Computed values

r2SCAN+rVV10 predicts that wurtzite AlN (P6<sub>3</sub>mc, #186) has a theoretical widest gap near the Fermi level of 4.865 eV and a theoretical gap between filled and empty levels of 4.865 eV. In the lab, it shows a band gap of 6.02 eV (298 K, direct).

GW (G₀W₀@r2SCAN) predicts that oxygen-site sulfur (S<sub>O</sub>) (4-fold site) in BaCa<sub>2</sub>MgSi<sub>2</sub>O<sub>8</sub> (P-3, #147) (4.17% S-doped) has a theoretical widest gap near the Fermi level of 6.900 eV and a theoretical gap between filled and empty levels of 6.900 eV.

hybrid DFT (HSE06) gives selenium-site bromine (Br<sub>Se</sub>) (site 2 of 3) in Rb<sub>2</sub>Sb<sub>2</sub>SSe<sub>3</sub> (P1, #1) (1 out of 12) a theoretical widest gap near the Fermi level of 1.411 eV, a theoretical gap between filled and empty levels of 1.411 eV, a net spin moment of the cell of 1 μB and a largest spin moment on one atom of 0.312 μB.

r2SCAN0 predicts that scheelite-type BaMoO4 (I41/a) has a theoretical widest gap near the Fermi level of 6.808 eV and a theoretical gap between filled and empty levels of 6.808 eV. In experiments on it, the optical gap is 4.5 eV (scheelite, powder, ball-milled 5 h at 500 rpm, crystallite size 24 nm, UV-Vis absorption).

AM05 predicts that vanadium-site gallium (Ga<sub>V</sub>) in zircon-type LuVO<sub>4</sub> (I4<sub>1</sub>/amd, #141) (1 out of 6) has a theoretical widest gap near the Fermi level of 2.780 eV and a theoretical gap between filled and empty levels of 0.000 eV. Experiment gives undoped LuVO4 (I41/amd) a band gap of 3.8 eV (single crystal).

DFT (PBEsol) predicts that a neutral Rb vacancy in RbFeSe2 (C2/c) (32-atom cell) has a theoretical widest gap near the Fermi level of 0.226 eV and a theoretical gap between filled and empty levels of 0.000 eV.

WC predicts that Ga14Se7BiTe13 (P1) has a theoretical widest gap near the Fermi level of 0.920 eV and a theoretical gap between filled and empty levels of 0.000 eV.

hybrid DFT (HSE06) gives MnZnF<sub>4</sub> (Pnc2, #30) (remark: not the ground state) a theoretical widest gap near the Fermi level of 3.836 eV, a theoretical gap between filled and empty levels of 3.836 eV and a largest spin moment on one atom of 4.444 μB.

vdW-DF3-opt2 gives Rh substituting for Bi (site 2 of 2) in GeBi4Te7 (P-3m1) (1 in 16) a theoretical widest gap near the Fermi level of 0.490 eV and a theoretical gap between filled and empty levels of 0.490 eV. As measured, undoped GeBi4Te7 (P-3m1) has a band gap of 0.22 eV (0 K, intrinsic conductivity against temperature).

DD-r2SCANH predicts that Te2Br (Pnma) has a theoretical widest gap near the Fermi level of 0.833 eV and a theoretical gap between filled and empty levels of 0.833 eV. In the lab, Te2Br (phase not stated) shows an optical gap of 0.6 eV (powder, diffuse reflectance).

hybrid DFT (HSE06) predicts that the neutral hydrogen interstitial (H<sub>i</sub>) in Sc<sub>2</sub>In<sub>2</sub>AlN<sub>5</sub> (R-3m, #166) (40-atom simulation cell) has a theoretical widest gap near the Fermi level of 2.442 eV and a theoretical gap between filled and empty levels of 0.000 eV.

hybrid DFT (HSE06) gives a neutral Sr vacancy in Sr2ScRuO6 (R-3) (30-atom cell) (remark: not the ground state) a theoretical widest gap near the Fermi level of 0.504 eV, a theoretical gap between filled and empty levels of 0.000 eV, a net spin moment of the cell of 7 μB and a largest spin moment on one atom of 1.786 μB.

N12-SX predicts that calcium-site indium (In<sub>Ca</sub>) in SrCa<sub>2</sub>O<sub>3</sub> (P-3m1, #164) (1 out of 8) has a theoretical widest gap near the Fermi level of 2.799 eV, a theoretical gap between filled and empty levels of 0.680 eV, a net spin moment of the cell of 0.999 μB and a largest spin moment on one atom of 0.374 μB.

hybrid DFT (HSE06) predicts that a neutral vacant cesium site (Vac<sub>Cs</sub>) in CsNaHgTe<sub>2</sub> (C2/m, #12) (30-atom simulation cell) has a theoretical widest gap near the Fermi level of 2.253 eV, a theoretical gap between filled and empty levels of 0.000 eV, a net spin moment of the cell of 1 μB and a largest spin moment on one atom of 0.102 μB.

DFT (r2SCAN) gives Al substituting for Si in HfSiO4 (I41/amd) (25% Al) a theoretical widest gap near the Fermi level of 5.758 eV and a theoretical gap between filled and empty levels of 0.000 eV. In experiments on undoped HfSiO4 (amorphous), the band gap is 6.0 eV.

hybrid DFT (HSE06) predicts that Ba2LaNbO6 (C2/m) has a theoretical widest gap near the Fermi level of 4.640 eV and a theoretical gap between filled and empty levels of 4.640 eV.

optB88-vdW gives Ge-site Si (Si_Ge) in stannite copper zinc germanium sulfide (1/5 substitution) a theoretical widest gap near the Fermi level of 0.770 eV and a theoretical gap between filled and empty levels of 0.770 eV. Measurements on undoped Cu2ZnGeS4 (stannite, I-42m) find a band gap of 2.25 eV (300 K, direct).

r2SCAN+D3(BJ)-ATM predicts that Al substituting for Ti in ZnTiF6 (P-31c) (1 in 6) has a theoretical widest gap near the Fermi level of 4.402 eV and a theoretical gap between filled and empty levels of 0.000 eV.

r2SCAN+rVV10 predicts that magnesium-site gold (Au<sub>Mg</sub>) in pyrite-type MgO<sub>2</sub> (1 out of 16) has a theoretical widest gap near the Fermi level of 2.191 eV and a theoretical gap between filled and empty levels of 0.000 eV. Experiment gives MgO2 (Pa-3) an optical gap of 4.41 eV (nanostructure, UV-Vis absorption).

hybrid DFT (HSE06) predicts that silicon-site gallium (Ga<sub>Si</sub>) in chalcopyrite MgSiP<sub>2</sub> (1 out of 16) has a theoretical widest gap near the Fermi level of 1.856 eV and a theoretical gap between filled and empty levels of 0.000 eV. When undoped MgSiP2 (chalcopyrite, I-42d) is measured, the band gap is 2.34 eV (UV-vis-NIR transmittance).

hybrid DFT (HSE06) gives Sb substituting for As in BiAsSe3 (R3m) (1 in 7) (remark: doubtful: the cells may differ in a second way, such as a distortion that only some of them made, so their differences needn't come from the stated change) a theoretical widest gap near the Fermi level of 1.114 eV and a theoretical gap between filled and empty levels of 1.114 eV.

hybrid DFT (HSE06) predicts that tellurium-site arsenic (As<sub>Te</sub>) (4-fold site) in Sc<sub>2</sub>Te<sub>3</sub> (P-1, #2) (1 out of 18) has a theoretical widest gap near the Fermi level of 0.827 eV and a theoretical gap between filled and empty levels of 0.000 eV.

hybrid DFT (HSE06) gives Br substituting for O in Sn2OF5 (C2/m) (1 in 4) a theoretical widest gap near the Fermi level of 2.589 eV and a theoretical gap between filled and empty levels of 0.000 eV.

N12-SX predicts that a neutral Lu vacancy in Lu2TiO5 (C2/c) (32-atom cell) has a theoretical widest gap near the Fermi level of 1.936 eV, a theoretical gap between filled and empty levels of 1.109 eV, a net spin moment of the cell of 3 μB and a largest spin moment on one atom of 0.712 μB.

hybrid DFT (HSE06) predicts that K<sub>2</sub>SrTa<sub>2</sub>O<sub>7</sub> (I4/mmm, #139) has a theoretical widest gap near the Fermi level of 3.632 eV and a theoretical gap between filled and empty levels of 3.632 eV. When K2SrTa2O7 (I4/mmm) is measured, the band gap is 3.8 eV (powder, diffuse reflectance).

N12 predicts that mercury-site cadmium (Cd<sub>Hg</sub>) in HgZnS<sub>2</sub> (Pmc2<sub>1</sub>, #26) (25% Cd-doped) has a theoretical widest gap near the Fermi level of 1.122 eV and a theoretical gap between filled and empty levels of 1.122 eV.

TPSS gives sulfur-site bromine (Br<sub>S</sub>) in Ag<sub>2</sub>CdSnS<sub>2</sub>Se<sub>2</sub> (Fmm2, #42) (1 out of 8) a theoretical widest gap near the Fermi level of 0.228 eV and a theoretical gap between filled and empty levels of 0.000 eV.

r2SCAN+SOC predicts that a neutral vacant selenium site (Vac<sub>Se</sub>) in YTlSeTe (P-6m2, #187) (32-atom simulation cell) has a theoretical widest gap near the Fermi level of 0.458 eV and a theoretical gap between filled and empty levels of 0.240 eV.

hybrid DFT (HSE06) predicts that magnesium-site beryllium (Be<sub>Mg</sub>) (next to 1 S and 3 Se) in MgCdSSe (Cm, #8) (1 out of 8) has a theoretical widest gap near the Fermi level of 2.626 eV and a theoretical gap between filled and empty levels of 2.626 eV.

hybrid DFT (HSE06) gives oxygen-site nitrogen (N<sub>O</sub>) in BaZnOS (P3m1, #156) (1 out of 9) (remark: doubtful: the run may have ended in a false, metastable or unconverged electronic or spin state) a theoretical widest gap near the Fermi level of 0.980 eV. Experiment gives undoped BaZnOS (Cmcm) an optical gap of 3.9 eV (give or take 0.3, at an unstated temperature, by diffuse-reflectance spectroscopy).

DFT (PBEsol) predicts that Ba-site Lu (Lu_Ba) in 2H-barium nickelate (1/6 substitution) has a theoretical widest gap near the Fermi level of 0.464 eV and a theoretical gap between filled and empty levels of 0.464 eV.

HISS predicts that a 2D slab of InAlSe<sub>3</sub> has a theoretical widest gap near the Fermi level of 2.311 eV and a theoretical gap between filled and empty levels of 2.311 eV.